DFT results

Calculations on InGa2AlO6 [R3] with PBEsol+D3(BJ) (remark: doubtful) yield a hole mass (harmonic mean over directions) of 1.601 m_e.
With LDA, we obtain for PbSe [I4/mmm] a volume of 27.4 Å³/atom. As measured, PbSe (Fm-3m) has a volume of 28.45 Å³/atom (120 K, diffraction).
Calculations on TiWCS [P-6m2] with GGA-PBE yield a density of states within about 0.4 eV of the Fermi level of 0.437 states/eV per atom.
Calculations on the neutral S vacancy (VS) (site 4 of 7) in ZnS [Cm] (42 atoms per supercell) with GGA-PBEsol yield a mean outward shift of the defect site's first shell of neighbours of -0.311 Å and a largest shift of a host atom of 0.585 Å.
Calculations on a CuBi2(1 0 1) slab [I4/mcm] (film thickness 4.4 Å) with LDA (remark: doubtful: it includes the strain energy of another functional's geometry) yield a surface energy of 0.47 J/m2.
Calculations on a 2D sheet of Ge2SSe [P21/m] (number of layers: 3) with HSE06@PBE yield an electron affinity of 3.36 eV.
Calculations on a LiMoC2(11-20) slab [R-3m] (film thickness 4.6 Å) with r²SCAN yield a density of states within about 0.2 eV of the Fermi level of 0.480 states/eV per atom.
Calculations on Nb4C5 [I4/m] with PET-OMat-S (machine-learned potential) yield an elastic constant C44 of 121.7 GPa, a highest zone-centre vibration of the computed cell of 660.0 cm⁻¹, a Poisson's ratio (Hill average) of 0.240, a longitudinal speed of sound in a polycrystal of 8.150 km/s, a transverse speed of sound in a polycrystal of 4.766 km/s and an elastic Debye temperature of 682.1 K.
Calculations on Pb4Si5Ge3 [P3m1] with HSE (remark: doubtful: the step to a band edge, which was taken from another method's bands, may not hold here) yield a calculated band gap of 0.00 eV.
Calculations on a neutral O interstitial in MgSb2O6 [P42/mnm] (36-atom cell) with HSE06@PBE yield a calculated widest gap near the Fermi level of 3.305 eV and a calculated gap between filled and empty levels of 3.305 eV. Experimentally, undoped MgSb2O6 (P42/mnm) has an optical gap of 4.3 eV (powder, optical).
With PW91, we obtain for a (010) slab of AgAl3 (roughly 12 Å in thickness, corresponding to a {110} face of the cubic parent) (remark: doubtful) a density of states within about 0.2 eV of the Fermi level of 0.471 states/eV per atom.
Calculations on a (0001)-oriented surface of tistarite (Ti2O3) (film thickness 6.9 Å) with GGA-PBE yield a density of states within about 0.2 eV of the Fermi level of 1.225 states/eV per atom.